- RbLiMoO4 [P31c], -0.5% biaxial strain in the (0001) plane: hybrid DFT (HSE06) lattice constant a 5.552 Å, lattice constant c 9.609 Å, density 3.268 g/cm³, mean distance to the nearest neighbour 1.950 Å, shortest distance from Li to its first shell of neighbours 1.932 Å, longest distance from Li to its first shell of neighbours 1.942 Å
- Ba3Ag3AuIn2 [Cm], +1% biaxial strain in the (100) plane: DFT (r2SCAN) lattice constant a 12.11 Å, lattice constant b 5.033 Å, lattice constant c 9.683 Å, density 7.012 g/cm³, mean distance to the nearest neighbour 3.056 Å, shortest distance from Ag to its first shell of neighbours 2.839 Å
- Ni₂CuSn [Ama2], under 4 GPa pressure: DFT (r2SCAN) lattice constant a 4.223 Å, lattice constant b 9.172 Å, lattice constant c 5.227 Å, density 9.830 g/cm³, mean distance to the nearest neighbour 2.522 Å, mean distance from the Cu site to its 12 nearest neighbours 2.612 Å
- GeSi₇C₂ [Imm2]: DFT (PBEsol) lattice constant a 3.447 Å, lattice constant b 18.42 Å, lattice constant c 4.908 Å, density 3.125 g/cm³, mean distance to the nearest neighbour 2.087 Å, shortest distance from C to its first shell of neighbours 1.936 Å
- Sc3NiZn2 [P-3m1]: DFT (r2SCAN) lattice constant a 4.621 Å, lattice constant c 5.681 Å, density 5.127 g/cm³, mean distance to the nearest neighbour 2.810 Å, shortest distance from Zn to its first shell of neighbours 2.812 Å, longest distance from Zn to its first shell of neighbours 3.305 Å
- ZrTiPd₂Si₄ [Pm], (001)-plane biaxial strain: +0.75%: DFT (r2SCAN) lattice constant a 4.883 Å, lattice constant b 3.735 Å, lattice constant c 6.885 Å, density 6.140 g/cm³, mean distance to the nearest neighbour 2.486 Å, shortest distance from Ti to its first shell of neighbours 2.505 Å
- thortveitite-type In2Ge2O7 [C2/m]: hybrid DFT (HSE06) lattice constant a 6.684 Å, lattice constant b 8.845 Å, lattice constant c 4.951 Å, density 5.661 g/cm³, mean distance to the nearest neighbour 1.811 Å, β of the conventional cell 102.6 °; vs measured: a = 6.647, b = 8.773, c = 4.918 Å (300 K, X-ray diffraction, on the paper's own axes)
- Ti₆Al₃C₂N [P6₃22], (0001)-plane biaxial strain: -1.5%: DFT (r2SCAN) lattice constant a 5.186 Å, lattice constant c 13.73 Å, density 4.220 g/cm³, mean distance to the nearest neighbour 2.270 Å, shortest distance from Al to its first shell of neighbours 2.847 Å, longest distance from Al to its first shell of neighbours 2.995 Å